* wurtzite CdS (P63mc): r²SCAN0 second-order elastic constant C33 97.3 GPa, second-order elastic constant C44 15.9 GPa, second-order elastic constant C66 17.4 GPa; vs observed: C33 93.8 GPa (wurtzite, 300 K), C44 15 GPa (wurtzite, 300 K), C66 16.2 GPa (hexagonal, class 6mm)
* Ag2O4W (Pnn2): MS2 formation enthalpy -1.20 eV atom⁻¹; vs observed: Ag2O4W (phase not stated): formation enthalpy -221.2 kcal/mol, or -1.37 eV/atom (298 K)
* Cl4OW (I4): HSEsol formation enthalpy -1.24 eV atom⁻¹; vs observed: formation enthalpy -1.159 eV/atom (tetragonal, 298 K)
* B2Co3Lu (P6/mmm): MS2 a 4.976 Å, c-axis length 2.921 Å; vs observed: a = 4.959, c = 3.035 Å (diffraction)
* cubic perovskite CaCl3Cs (Pm-3m): DFT-r2SCAN calculated energy gap 6.15 eV
* euclase (AlBeHO5Si): BEEF-vdW second-order elastic constant C33 299 GPa, second-order elastic constant C44 103 GPa, second-order elastic constant C66 76.0 GPa
* La3Si2 (P4/mbm): DFT-r2SCAN a 7.954 Å, c-axis length 4.471 Å; vs observed: a = 7.87, c = 4.5 Å
* tetragonal CsPb2Br5 (I4/mcm), on the r2SCAN+rVV10 structure: G₀W₀@PBE calculated Eg (direct) 4.84 eV
* ferroelectric P2S6Sn2, at the r2SCAN geometry: CAM-B3LYP calculated Eg (direct) 5.59 eV
* CrBr3 (R-3): r²SCAN+D3 (remark: D3 may have made this false; without LO-TO splitting) maximum zone-center phonon frequency (no LO-TO splitting) 305 cm⁻¹; vs observed: highest zone-centre phonon 278 cm⁻¹ (rhombohedral BiI3 type, single crystal, Raman spectroscopy)
* cubic perovskite F3KMn (Pm-3m): PBE0 calculated energy gap 5.87 eV
* zircon-type O4SiZr, at the r2SCAN geometry: G₀W₀@r²SCAN calculated Eg (direct) 7.55 eV